## Mg2SSe in R-3m, at a pressure of 2.5 GPa
r2SCAN results
remark: without LO-TO splitting
highest zone-center phonon: 362 cm⁻¹

## WMoIrCu in Pmmm
PBEsol results
remark: without LO-TO splitting
highest zone-center phonon: 235 cm⁻¹

## Pb4SSe2Te in Cmmm
r2SCAN results
remark: without LO-TO splitting
highest zone-center phonon: 166 cm⁻¹

## Ti3Si5C8 in P3m1
PET-MAD-S 1.6 (machine-learned potential) results
remark: without LO-TO splitting
highest zone-center phonon: 876 cm⁻¹

## Cu4NbMg in F-43m
HSE06 results
remark: without LO-TO splitting
highest zone-center phonon: 321 cm⁻¹

## TaMnIrAl in F-43m, -0.75% uniaxial strain along [111]
PBEsol results
remark: without LO-TO splitting
highest zone-center phonon: 327 cm⁻¹

## AuPdPtZr in Pmmm
HSE06 results
remark: doubtful: it relaxed to a cell whose proportions differ from the given one's by over 8%; without LO-TO splitting
highest zone-center phonon: 166 cm⁻¹

## VK2Br3F in Immm
PBEsol results
remark: not the ground state; without LO-TO splitting
highest zone-center phonon: 389 cm⁻¹

## 3R-TaS2 in R3m, -1% biaxial strain in the (0001) plane
HSE06+D3(BJ) results
remark: without LO-TO splitting
highest zone-center phonon: 425 cm⁻¹
measured: unstrained TaS2 (2H, P63/mmc): highest zone-centre phonon = 400 cm⁻¹ (Raman spectroscopy)

## CdMg3SSeTe2 in Cm, at a pressure of 4 GPa
r2SCAN results
remark: without LO-TO splitting
highest zone-center phonon: 355 cm⁻¹

## ZrOHI in R-3m
HSE06+D3(BJ) results
remark: without LO-TO splitting
highest zone-center phonon: 1326 cm⁻¹

## Mo3WTa2 in P4/mmm
PBEsol results
remark: without LO-TO splitting
highest zone-center phonon: 255 cm⁻¹

## Mg2SrH6 in P-31m, (11-20) biaxial strain, ε = -2.25%
LDA results
remark: without LO-TO splitting
highest zone-center phonon: 1382 cm⁻¹

## YNi2Ga2C in P4/mmm
MACE-MPA-0 (machine-learned potential) results
remark: without LO-TO splitting
highest zone-center phonon: 405 cm⁻¹

## Li2RbSb in R-3m
PBEsol results
remark: without LO-TO splitting
highest zone-center phonon: 387 cm⁻¹

## Al2Se3 in Cc, +1% biaxial strain in the (001) plane
PBEsol results
remark: without LO-TO splitting
highest zone-center phonon: 414 cm⁻¹